Task: estimate the HSE06+D3 result for dipotassium tetraborate (P-1, triclinic).
Answer: volume 12 Å³ per atom
Experimentally, it has a volume of 11.92 Å³/atom (diffraction).

Task: estimate the PBEsol result for hypodiboric acid (P2<sub>1</sub>/c, monoclinic).
Answer: volume 10 Å³ per atom
Experimentally, it has a volume of 8.98 Å³/atom (273 K, diffraction).

Task: estimate the SCAN result for zirconium tungstate (P2<sub>1</sub>3, cubic).
Answer: volume 18 Å³ per atom
Measurements on ZrW2O8 (P213) find a volume of 17.44 Å³/atom (diffraction).

Task: estimate the HSE06, corrected for spin-orbit coupling result for Dy<sub>4</sub>GaSbS<sub>9</sub> (Aea2, orthorhombic).
Answer: formation energy -1.7 eV per atom

Q: What does BLYP give for paraelectric antimony sulphoiodide (remark: it relaxed far from the starting structure)?
A: The volume is 56 Å³ per atom.
Experiment gives it a volume of 29.73 Å³/atom (diffraction).

Q: What does HSE06 give for rock salt europium monotelluride (on the r2SCAN+rVV10 structure)?
A: The theoretical band gap is 0.8 eV.
Experimentally, it has a band gap of 2.0 eV (NaCl type, 4f to 5d(t2g) conduction band).

Q: What does B3LYP give for szomolnokite (FeSO4·H2O) (C2/c) (remark: in its own antiferromagnetic order)?
A: The magnetic moment is 0.0 μB per atom.

Task: estimate the G₀W₀@HSE06 result for Sr<sub>2</sub>SnSe<sub>5</sub> (P2<sub>1</sub>2<sub>1</sub>2, orthorhombic) (on the r2SCAN+rVV10 structure).
Answer: theoretical least direct gap 2.26 eV

Q: What does PBEsol give for chalcopyrite silver aluminum ditelluride?
A: The lattice constant a is 6.284 Å and the lattice constant c is 12.102 Å.
In the lab, it shows a = 6.309, c = 11.85 Å (chalcopyrite, 298 K).

Task: estimate the vdW-DF3-opt2 result for Lu2O3 (Ia-3).
Answer: formation energy -3.7 eV per atom
Experimentally, Lu2O3 (Ia-3) has a formation enthalpy of -1878.2 kJ/mol (298.15 K).

Task: estimate the HSE06 result for chalcopyrite copper aluminium ditelluride.
Answer: formation energy -0.5 eV per atom

Task: estimate the vdW-DF-cx result for cobalt diphosphide (P2<sub>1</sub>/c, monoclinic).
Answer: volume 13 Å³ per atom

Q: What does HSEsol give for iron(II) metasilicate orthopyroxene?
A: The theoretical band gap is 3.1 eV.

Task: estimate the B3LYP result for Cs2MgGe3Se8 (P212121) (remark: it relaxed far from the starting structure).
Answer: theoretical band gap 2.9 eV
Measurements on it find a band gap of 2.04 eV (orthorhombic).

Q: What does PBE0 give for Pb<sub>2</sub>Nb<sub>2</sub>O<sub>3</sub>(SeO<sub>3</sub>)<sub>4</sub> (C2/c, monoclinic) (on the r2SCAN structure)?
A: The theoretical band gap is 4.6 eV.
In the lab, Pb2Nb2O3(SeO3)4 (monoclinic) shows a band gap of 3.15 eV.

Task: estimate the revTPSS result for rock-salt VN (Fm-3m) (remark: in its own antiferromagnetic order).
Answer: magnetic moment 0.0 μB per atom

Task: estimate the RPBE result for rock-salt AgF (Fm-3m).
Answer: formation energy -0.9 eV per atom
Experiment gives it a formation enthalpy of -205 kJ/mol, or -1.06 eV per atom (at 298 K, from a thermochemical table).

Task: estimate the HSE06, corrected for spin-orbit coupling result for rock-salt CaTe (Fm-3m).
Answer: formation energy -1.8 eV per atom
In experiments on it, the formation enthalpy is -65 kcal/mol (NaCl type, 298 K).

Task: estimate the r2SCAN+rVV10 result for Ba<sub>2</sub>HgS<sub>5</sub> (Pnma, orthorhombic).
Answer: cohesive energy 3.95 eV per atom

Q: What does optB86b-vdW give for monoclinic tungsten(IV) oxide?
A: The magnetic moment is 0.0 μB per atom.

Task: estimate the HSE06+D3 result for La<sub>4</sub>Cu<sub>6</sub>MnS<sub>10</sub> (P-1, triclinic) (remark: D3 may have made this false).
Answer: volume 19 Å³ per atom
Measurements on it find a volume of 19.36 Å³/atom (diffraction).

Q: What does r2SCAN give for ThOSe (P4/nmm)?
A: The lattice constant a is 4.039 Å and the lattice constant c is 7.076 Å.
Measurements on ThOSe (P4/nmm) find a = 4.018, c = 7.02 Å (single crystal, 100 K, single-crystal X-ray diffraction).

Task: estimate the BLYP result for Nb<sub>4</sub>AlC<sub>3</sub> MAX phase.
Answer: volume 13 Å³ per atom

Q: What does r2SCANh give for Rb<sub>3</sub>Ta<sub>2</sub>AsS<sub>11</sub> (Cc, monoclinic)?
A: The formation energy is -1.0 eV per atom.